DFT results

At the PBE level, Li2In2SiSe6 (Cc) shows a ΔH_f of -0.76 eV atom⁻¹.

At the optB88-vdW level, cadmium chromium sulfide thiospinel shows a ΔH_f of -0.80 eV atom⁻¹.

According to rVV10, type-I clathrate Cu3Ba4Ge20 has a ΔH_f of -0.29 eV atom⁻¹.

According to BEEF-vdW, CsGeI3 (R3m) has a ΔH_f of -0.89 eV atom⁻¹.

As measured, Ni3TeO6 (R3) has a formation enthalpy of -1265 kJ/mol, or -1.311 eV/atom (powder, 298 K, transpiration vapour pressure). At the r2SCAN0 level, Ni3TeO6 (nickel orthotellurate) (No. 146) shows a ΔH_f of -1.61 eV atom⁻¹.

According to PBEsol, hexagonal GaInO3 has a ΔH_f of -1.79 eV atom⁻¹.

In experiments on YRh (Pm-3m), the formation enthalpy is -0.789 eV/atom. According to PET-OMat (a learned potential that was trained on PBE), at its own relaxed structure and not DFT's, B2 YRh (Pm-3m) has a ΔH_f of -0.84 eV atom⁻¹.

At the MS2 level, CaTaO2N (calcium tantalum oxynitride) (No. 26) shows a ΔH_f of -2.46 eV atom⁻¹.